We ran PBEsol+SOC on VTaSi (P4/nmm) and found that its computed band gap Eg is 0.0 eV.

When LuHfPd₂ (Pm) is calculated with optB86b-vdW, the electronic density of states near the Fermi level (within about 0.4 eV) is 0.618 states/eV per atom.

We ran DFT-LDA on CsInS₂ (I4̄m2) and found that its formation energy per atom is -1.2 eV/atom.

When ScIr₂AuB₂ (Cmmm) is calculated with DFT (PBEsol) (remark: without LO-TO splitting), the highest optical phonon frequency at Γ is 653 1/cm.

When Zr₆Ti₄ZnAg (I4/mmm) is calculated with PET-MAD-S 1.6 (machine-learned potential), the elastic stiffness constant C44 is 51.50 GPa, the polycrystalline Poisson's ratio ν (Hill average) is 0.359, the longitudinal acoustic velocity (polycrystalline average) is 4.450 km/s, the transverse sound velocity vt of the polycrystalline aggregate is 2.086 km/s and the Debye temperature derived from elastic moduli is 256.9 K.

When LaLuS₂F₂ (C2/m) is calculated with DD-RSH-CAM+SOC, the computed band gap Eg is 3.7 eV.

When Ca2GeSe3 (P-3m1) is calculated with DFT (PBEsol), the formation energy per atom is -1.4 eV/atom.

We ran PBEsol+U+SOC on ErIrSi3 (I4mm) and found that its net magnetization is 0.6 μB per atom.

When MnGaGe (P4/nmm) (ε_[100] = -1.6%, uniaxial) is calculated with r2SCAN meta-GGA (remark: without LO-TO splitting), the highest optical phonon frequency at Γ is 262 1/cm.

We ran HSE06 hybrid DFT on Ag₄BC (P4/mmm) (remark: doubtful: it includes the strain energy of another functional's geometry) and found that its ΔH_mix relative to Ag₂B (Fm3̄m) and Ag₂C (Fm3̄m) is -6.196 meV atom⁻¹.

We ran DFT (PBEsol) on Sr₂In₂O₅ (I4̄2m) and found that its me* is 0.30 m_e.

We ran DFT (PBEsol) on SrNi₂Ga₃ (P6/mmm) and found that its room-temperature resistivity is 31 micro-ohm cm.

We ran PBEsol on HSE06 bands + SOC on ordered Sc₀.₂₅Ga₀.₂₅Al₀.₅N (Pmm2) (+3% (001) biaxial strain) and found that its μn (directional avg., T = 300 K) is 379.0 cm2/V·s, its average in-plane electron mobility at room temperature (strain plane) is 370.5 cm2/V·s and its mobility of electrons along the normal to the strained plane at room temperature is 396.2 cm2/V·s.

We ran HSE06 hybrid DFT on Pb₃CdS₂Se₂ (R3m) and found that its computed smallest valence-to-conduction band gap at the same k-point is 1.005 eV.

When ordered Hf₀.₅Zr₀.₅RuAs (P4̄m2) is calculated with HSE06 hybrid DFT, the bulk elastic modulus is 168 GPa.

We ran DFT (PBEsol) on VGe₂W₃ (P4/mmm) and found that its elastic stiffness constant C33 is 411.9 GPa, its elastic stiffness constant C44 is 55.51 GPa, its polycrystalline Poisson's ratio ν (Hill average) is 0.350, its longitudinal acoustic velocity (polycrystalline average) is 4.929 km/s, its transverse sound velocity vt of the polycrystalline aggregate is 2.370 km/s and its Debye temperature derived from elastic moduli is 323.5 K.

We ran HSE06 hybrid DFT on NbGa (Cmcm) (remark: doubtful: the average over energy may be far from the value at the Fermi level itself, and can even change the other way) and found that its electronic density of states near the Fermi level (within about 0.2 eV) is 0.189 states/eV per atom.

When Ag2ZnBr4 (I-4) is calculated with DFT-LDA, the formation energy per atom is -0.8 eV/atom.

We ran rVV10 on Si₃O₄ (P2₁/c) and found that its atomic volume is 10 A^3/atom.

When ordered AlP₀.₂₅As₀.₅Sb₀.₂₅ (R3m) is calculated with r2SCAN+D4, the hole effective mass (harmonic mean over directions) is 0.285 m_e.

When CaBi₂O₄ (C2/m) is calculated with r2SCAN meta-GGA, the mean electronic dielectric constant ε∞ is 4.580 and the orientationally averaged refractive index in the long-wavelength limit is 2.140.

We ran HSE06 hybrid DFT on ordered In₀.₇₅Al₀.₂₅P (R3m) (constrained to the In₃AlAs₄ lattice) and found that its computed band gap Eg is 1.2 eV. In experiments on In0.75Al0.25P (alloy, P63mc), the band gap is 2.05 eV (nanostructure, 300 K, cathodoluminescence).

We ran MACE-MPA-0+D3(BJ) (machine-learned potential) on Cu₃AgCl₄ (I4̄2m) (-1.6% (001) biaxial strain) and found that its E(ε) − E(0) is 0.604 meV atom⁻¹ and its mean in-plane stress σ∥ (positive = tensile) is -0.295 GPa.

When beryllium oxide (I4/m) (ε_biax = +4.5% in the (001) plane, all other strains zero) is calculated with TASK, the computed band gap Eg is 8.4 eV. When unstrained BeO (wurtzite, P63mc) is measured, the band gap is 10.59 eV.